1. CuCs2F6 (Fm-3m), -3% biaxial strain parallel to (001): rSCAN largest local magnetic moment (spin contribution) 0.521 μB
2. TiZr3SSe7 (P3m1): PBE+D3(BJ) density of states within about 0.4 eV of the Fermi energy 0.201 states/eV per atom
3. AlB7N8 (Pmm2): r²SCAN+D3(BJ) formation energy from the elements -1.2 eV/atom
4. BiCuS2 (P3m1): DFT (PBE) volume 24 A^3/atom [measured: BiCuS2 (Pnma): volume 21.85 Å³/atom (diffraction)]
5. VTaC2 (P-6m2), uniaxially strained by -1% along [0001]: DFT (PBE) volume 10 A^3/atom
6. β-Fe2PO5 (I4_1/amd): CHGNet 0.3.0 (machine-learned potential) volume 12 A^3/atom [measured: volume 11.08 Å³/atom (293 K, diffraction)]
7. double perovskite CrWCa2O6: PBE+U a 5.434 Å, unit-cell parameter b 5.608 Å, unit-cell edge length c 9.518 Å, cell angle beta (conventional cell) 124.7 degrees [measured: a = 5.39, b = 5.45 Å (polycrystal, powder X-ray diffraction, on the paper's own axes)]
8. CaSc2HfO6 (R32): SevenNet-l3i5 (machine-learned potential) (remark: without LO-TO splitting) ω_max(Γ) 687 1/cm
9. Si2GeSn (P-4m2), -1% biaxial strain parallel to (110): PET-MAD-S 1.6 (machine-learned potential) (remark: without LO-TO splitting) ω_max(Γ) 380 1/cm
10. Ga6P4SbAs (Cm), in the In6P4SbAs lattice: DFT (PBEsol) lowest Γ-point phonon frequency excluding acoustic modes (imaginary reported as negative) 70.72 1/cm
11. Ti2CaSrO6 (P4/mmm): DFT-LDA (remark: doubtful: it includes the strain energy of another functional's geometry) formation energy from the elements -3.7 eV/atom
12. VNb2CN2 (P-3m1): DFT (PBE) calculated density 7.414 g/cc, nearest-neighbor distance averaged over all atoms 2.152 Å, a 3.085 Å, unit-cell edge length c 7.519 Å, Nb-site bond length averaged over the 6 nearest neighbours 2.211 Å
13. GeO2 (P3121), at 6 GPa: rigid-ion Morse (force field) volume 13 A^3/atom [measured: GeO2 (P42/mnm) at ambient pressure: volume 9.22 Å³/atom (diffraction)]
14. PtZrS2Te2 (Cm): PET-MAD-S 1.6 (machine-learned potential) lowest Γ-point phonon frequency excluding acoustic modes (imaginary reported as negative) 53.44 1/cm
15. CoNiCu (P3m1), +1.5% biaxial strain in the (10-10) plane, other dimensions held: PET-OMat-S (machine-learned potential) strain energy 6.175 meV per atom, ⟨σ∥⟩ (tension positive) 5.668 GPa
16. BFO (R3c), -1% biaxial strain parallel to (0001): DFT-LDA (remark: not the ground state) theoretical energy gap 0.0 eV
17. In2SbAs (P-4m2), P-4m2-ordered, unlike-pair fraction 22%: DFT-LDA theoretical energy gap 0.0 eV [measured: InAs0.50Sb0.50 (alloy, zinc blende, F-43m): band gap 0.11 eV (film, 5 K, magneto-infrared transmission)]
18. Sn2CuAu (Imm2), uniaxially strained by -0.5% along [010]: optB88-vdW theoretical energy gap 0.0 eV
19. GaAlScN3 (C2/c): DFT (PBE) formation energy from the elements -0.9 eV/atom
20. AgCsO (I4/mmm), relaxed from I4/mmm: SevenNet-l3i5 (machine-learned potential) formation energy from the elements -0.8 eV/atom
21. Sn2NaAs2 (R-3m), +0.75% biaxial strain parallel to (0001): DFT (PBEsol) volume 26 A^3/atom [measured: unstrained Sn2NaAs2 (R-3m): volume 25.55 Å³/atom (diffraction)]
22. AuIn (P4/mmm), +3% uniaxial strain along [001]: r2SCAN meta-GGA lowest Γ-point phonon frequency excluding acoustic modes (imaginary reported as negative) 49.75 1/cm
23. Al3InSc2N6 (Cm), -3% biaxial strain parallel to (001): r2SCAN meta-GGA harmonic mean of the directional hole effective masses 0.883 m₀, strain energy 26.43 meV per atom, ⟨σ∥⟩ (tension positive) -13.39 GPa
24. hexagonal tungsten mononitride (P-6m2): DFT-LDA density of states within about 0.2 eV of the Fermi energy 0.480 states/eV per atom, Fermi-surface average of vF 7.413 10⁵ m/s
25. HfZrO4 (Pban), +2% biaxial strain in the (100) plane: PET-OMAD-S (machine-learned potential) strain energy 10.37 meV per atom, ⟨σ∥⟩ (tension positive) 7.200 GPa
26. RhCo5 (Pmm2), in the Ru5Rh lattice: r2SCAN meta-GGA density of states within about 0.4 eV of the Fermi energy 0.882 states/eV per atom, degree of spin polarisation around EF -65.11 %, largest local magnetic moment (spin contribution) 2.191 μB
27. B2 ZnTi, +0.8% biaxial strain parallel to (001): PET-MAD-S 1.6 (machine-learned potential) (remark: without LO-TO splitting) ω_max(Γ) 226 1/cm
28. ZnMgO2 (P3m1), uniaxially strained by +1% along [0001]: rigid-ion Morse (force field) strain energy 0.277 meV per atom, axial stress under uniaxial loading (tensile positive) 0.777 GPa
29. Pb2SSe (Pmmn), at 1.5 GPa: DFT-LDA (remark: doubtful: it includes the strain energy of another functional's geometry) enthalpy relative to the P4/nmm phase -1.68 meV per atom
30. WNbSe4 (P-6m2): GFN1-xTB (tight binding) volume 18 A^3/atom
31. Ca4P2O (I4/mmm), +2.25% biaxial strain parallel to (110): PET-OMAD-S (machine-learned potential) volume 22 A^3/atom
32. fcc aluminium: DFT (PBEsol) C44 34.03 GPa, Poisson's ratio νH in the Hill approximation 0.336, polycrystalline longitudinal elastic wave velocity vl 6.674 km/s, transverse sound velocity vt of the polycrystalline aggregate 3.318 km/s, Debye temperature from elastic constants 438.6 K [measured: C44 28.5 GPa (cubic, single crystal, 298 K), Poisson's ratio 0.34 (bulk), longitudinal speed of sound 6.26 km/s (polycrystal, 293 K), transverse speed of sound 3040 m/s (298 K, rolled), Debye temperature 390 K (fcc, 298 K)]